DFT results

Co₂SSb₂O (No. 6), (010)-plane biaxial strain: -1.5% by PBE => computed band gap 0.00 eV
barium zirconium titanium oxide (Ba₃ZrTi₂O₉) (No. 25), uniaxially strained by +2% along [001] by SCAN (remark: doubtful) => hole mass (harmonic mean over directions) 1.378 m_e
titanium sulfide (TiS₃) (No. 11), (001)-plane biaxial strain: +1.5% by PET-MAD-S 1.6+D3(BJ) (machine-learned potential) => energy relative to the unstrained cell 3.617 meV/atom, mean in-plane stress, positive in tension 2.051 GPa
scandium gallium nitride (Sc₄GaN₅) (No. 139), lattice fixed to that of Sc₄InN₅ by r2SCAN => lowest optical phonon at the zone centre (negative if imaginary) -133.6 cm⁻¹
Ti4NiCu3Al4 (Pm) by PET-OMat-S (machine-learned potential) => volume 14.5 Å³ per atom
Zn2Pb (Fd-3m) by LDA => density of states within about 0.2 eV of the Fermi level 0.421 states/eV per atom
magnesium mercury telluride (MgHgTe₂) (No. 227) by r2SCAN (remark: doubtful) => energy relative to the P4/mmm order 52.34 meV/atom
Li-Bi compound Li₃Bi (No. 194) by PBEsol (remark: without LO-TO splitting) => top optical phonon 405 cm⁻¹
tantalum vanadium selenide (TaVSe₅) (No. 107) by PBEsol => lattice constant a 6.574 Å, lattice constant c 11.72 Å, density 4.109 g/cm³, mean distance to the nearest neighbour 2.333 Å, shortest distance from Ta to its first shell of neighbours 2.359 Å, longest distance from Ta to its first shell of neighbours 2.456 Å
beta-Ga2O3 (C2/m), +2.4% biaxial strain in the (001) plane by PBEsol => energy relative to the unstrained cell 11.11 meV/atom, mean in-plane stress, positive in tension 7.761 GPa
WSeTe, nanosheet by Stillinger-Weber (force field) (remark: without LO-TO splitting) => top optical phonon 343 cm⁻¹
strontium lanthanum ruthenium oxide (Sr₂LaRuO₆) (No. 148) by MACE-MPA-0 (machine-learned potential) => energy of formation -2.52 eV per atom
Ti-V-Zn compound TiVZn₆ (No. 123) by PBE => lowest optical phonon at the zone centre (negative if imaginary) 110.1 cm⁻¹
MgZnSn2O6 (R3) by MACE-MPA-0 (machine-learned potential) => shear modulus (Hill average) 57.73 GPa, Young's modulus (Hill average) 153.1 GPa, elastic constant C11 269.2 GPa, elastic constant C12 125.2 GPa, elastic constant C13 84.12 GPa, elastic constant C33 215.8 GPa
Ge₂SiN₄ (No. 6), (001)-plane biaxial strain: +2% by HSE06@PBE => computed band gap 4.08 eV
GaBNSb (No. 160) by r2SCAN+rVV10 => density of states within about 0.2 eV of the Fermi level 0.109 states/eV per atom
In-Al compound InAl₃ (No. 187) by LDA => volume 18.3 Å³ per atom
barium scandium tantalum oxide (Ba₂ScTaO₆) (No. 123) by revPBE => computed smallest direct gap 1.299 eV [experimental value: Ba2ScTaO6 (Fm-3m): band gap = 4.66 eV (powder, diffuse reflectance)]
barium strontium titanium oxide (Ba₂SrTi₃O₉) (No. 65), +2% biaxial strain parallel to (001), zero out-of-plane strain by PBEsol => energy relative to the unstrained cell 11.83 meV/atom, mean in-plane stress, positive in tension 7.706 GPa
TaNbC2 (P4/mmm) by r2SCAN => volume 11.2 Å³ per atom
orthorhombic Sb2Se3 (Pnma) by r2SCAN+D3(BJ) => volume 27.6 Å³ per atom [experimental value: volume = 26.92 Å³/atom (diffraction)]
La₂Si₂O₇ (No. 11), (001)-plane biaxial strain: +1% by r2SCAN (remark: without LO-TO splitting) => top optical phonon 1016 cm⁻¹
CuPt-ordered GaInAs₂ by PBE+D3 => energy of formation -0.28 eV per atom
tin zinc oxide (SnZnO₂) (No. 99), under 1 GPa by r2SCAN+D3(BJ) => volume 16.1 Å³ per atom